SiGe in Pmma, No. 51 ((010) in-plane biaxial strain of -3%) was studied in PBEsol, where its lattice parameter a equals 3.810 Å, its unit cell dimension b equals 4.013 Å, its unit-cell parameter c equals 5.381 Å, its volumetric mass density equals 4.066 g/cm^3, its ⟨dNN⟩ equals 2.356 Å and its min. Ge–1NN distance equals 2.389 Å. SnCdS2 in P4/mmm, No. 123 was studied in PBEsol, where its lattice parameter a equals 3.941 Å, its unit-cell parameter c equals 5.558 Å, its volumetric mass density equals 5.680 g/cm^3 and its ⟨dNN⟩ equals 2.779 Å. Mn3WP2As2 in Pm, No. 6 was studied in PBEsol, where its lattice parameter a equals 5.513 Å, its unit cell dimension b equals 3.236 Å, its unit-cell parameter c equals 6.007 Å, its volumetric mass density equals 8.685 g/cm^3, its ⟨dNN⟩ equals 2.339 Å and its cell angle beta (conventional cell) equals 90.08 deg. CuGaW2O8 in P2, No. 3 ((100) in-plane biaxial strain of +1.5%) was studied in PBEsol, where its lattice parameter a equals 4.533 Å, its unit cell dimension b equals 5.720 Å, its unit-cell parameter c equals 5.012 Å, its volumetric mass density equals 8.036 g/cm^3, its ⟨dNN⟩ equals 1.897 Å and its min. Cu–1NN distance equals 2.066 Å. Within PBE, Cd2Mn2SeTe3 in P3m1, No. 156 (uniaxially strained by +1% along [1-100]) is found to have a lattice parameter a of 4.183 Å, a unit-cell parameter c of 13.64 Å, a volumetric mass density of 6.447 g/cm^3, a ⟨dNN⟩ of 2.887 Å, a min. Mn–1NN distance of 2.773 Å and a longest Mn bond length in the first coordination shell of 3.505 Å. When EuAu3In3 (Pmmn) is measured, a = 4.542 Å (X-ray diffraction, on the paper's own axes). Within PBE+U, EuAu3In3 in Pmmn, No. 59 is found to have a lattice parameter a of 4.596 Å, a unit cell dimension b of 7.899 Å and a unit-cell parameter c of 9.331 Å. Experimentally, unstrained La2O2Te (tetragonal, I4/mmm) has a = 4.12, c = 13.1 Å. Within PBE, La2O2Te (lanthanum oxytelluride) in I4/mmm, No. 139 ((001) in-plane biaxial strain of +2%) is found to have a lattice parameter a of 4.219 Å, a unit-cell parameter c of 12.99 Å, a volumetric mass density of 6.281 g/cm^3, a ⟨dNN⟩ of 2.653 Å, a min. Te–1NN distance of 3.644 Å and a longest Te bond length in the first coordination shell of 4.405 Å. Within PBEsol, CdHgSe2 in P-4m2, No. 115 is found to have a lattice parameter a of 4.322 Å, a unit-cell parameter c of 6.086 Å, a volumetric mass density of 6.880 g/cm^3 and a ⟨dNN⟩ of 2.638 Å.